1. vacancy-ordered double perovskite Cs2HfCl6: DFT (PBEsol) lattice parameter along the a axis 10.30 Å, crystallographic density D_x 3.991 g cm⁻³, average nearest-neighbor distance ⟨d_NN⟩ 2.713 Å, minimum atomic pair distance r_min 2.446 Å [observed: a = 10.299 Å (12 K, powder X-ray diffraction), density 3.9 g/cm³ (single crystal)]
2. 3C-GaP, substitutional Se on the P site (Se_P), substituted fraction x = 1/16: DFT (PBE) lattice parameter along the a axis 5.537 Å, mean dopant-site bond length (CN = 4) 2.564 Å, relative variation of the volume per atom 1.867 %
3. Ba2InTaO6 [P4/mmm]: DFT (PBE) lattice parameter along the a axis 4.170 Å, cell length c 8.580 Å, crystallographic density D_x 7.416 g cm⁻³, average nearest-neighbor distance ⟨d_NN⟩ 2.204 Å, mean separation ⟨d⟩ between barium and its 12 closest neighbors 2.986 Å
4. Bi8TeSe3 [P3m1]: PBE+D3(BJ) lattice parameter along the a axis 4.211 Å, cell length c 24.25 Å
5. InNa3O2 [Pmmm]: DFT (r2SCAN) lattice parameter along the a axis 3.368 Å, cell parameter along the b axis 4.419 Å, cell length c 6.853 Å
6. Ti5NiBSi2 [Amm2]: DFT (PBEsol) lattice parameter along the a axis 3.324 Å, cell parameter along the b axis 11.27 Å, cell length c 6.477 Å, crystallographic density D_x 4.995 g cm⁻³, average nearest-neighbor distance ⟨d_NN⟩ 2.377 Å, mean separation ⟨d⟩ between silicon and its 9 closest neighbors 2.571 Å
7. WMoSe4, substitutional Sb on the W site (Sb_W) in a sheet, substituted fraction x = 1/6: DFT (PBE) lattice parameter along the a axis 3.391 Å, cell parameter along the b axis 5.868 Å, height difference Δz between the highest and lowest atoms 3.353 Å, mean dopant-site bond length (CN = 6) 2.736 Å, relative change in area per atom 4.161 %
8. 3C-AlN: DFT (PBE) lattice parameter along the a axis 4.411 Å, crystallographic density D_x 3.171 g cm⁻³, average nearest-neighbor distance ⟨d_NN⟩ 1.910 Å, minimum atomic pair distance r_min 1.910 Å [observed: a = 4.35 Å (zincblende); AlN (hexagonal, P63mc): density 3.255 g/cm³ (298 K)]
9. Cs2PdC2 [P-3m1]: DFT (r2SCAN) lattice parameter along the a axis 5.674 Å, cell length c 5.285 Å [observed: a = 5.633 Å (X-ray powder diffraction)]
10. Ba2SrPt3Sb3 [R32]: DFT (PBEsol) lattice parameter along the a axis 7.843 Å, cell length c 14.20 Å
11. orthorhombic PtSi, substitutional Sb on the Si site (Sb_Si), with 6.25% antimony: DFT (PBE) lattice parameter along the a axis 5.754 Å, cell parameter along the b axis 3.650 Å, cell length c 6.004 Å, mean dopant-site bond length (CN = 8) 2.792 Å, relative variation of the volume per atom 2.574 %
12. TlBi2 [P6/mmm], substitutional Cd on the Tl site (Cd_Tl), substituted fraction x = 1/12: DFT (PBE) lattice parameter along the a axis 5.724 Å, cell length c 3.409 Å, mean dopant-site bond length (CN = 14) 3.647 Å, relative variation of the volume per atom -0.743 %
13. ZrTe5 [Cmcm]: PBE+D3(BJ) lattice parameter along the a axis 3.964 Å, cell parameter along the b axis 14.28 Å, cell length c 13.51 Å, crystallographic density D_x 6.336 g cm⁻³, average nearest-neighbor distance ⟨d_NN⟩ 2.888 Å, average layer-to-layer distance 7.137 Å [observed: a = 3.96, b = 14.5, c = 13.78 Å (powder X-ray diffraction, on the paper's own axes), density 6.079 g/cm³ (298 K, pycnometry)]
14. Sc2CO [P-6m2]: DFT (PBEsol) lattice parameter along the a axis 3.764 Å, cell length c 4.462 Å, crystallographic density D_x 3.577 g cm⁻³, average nearest-neighbor distance ⟨d_NN⟩ 2.173 Å, minimum atomic pair distance r_min 2.173 Å
15. GeIn2Te4, substitutional As on the Te site (As_Te) (3-fold site) in a sheet, substituted fraction x = 1/16: DFT (r2SCAN) lattice parameter along the a axis 4.224 Å, height difference Δz between the highest and lowest atoms 10.85 Å, mean dopant-site bond length (CN = 3) 2.641 Å, relative change in area per atom -1.414 %
16. Janus SnSSe, substitutional Br on the S site (Br_S), substituted fraction x = 1/9: r²SCAN+D3(BJ) lattice parameter along the a axis 3.763 Å, cell length c 6.202 Å, mean dopant-site bond length (CN = 3) 2.897 Å, relative variation of the volume per atom 2.958 %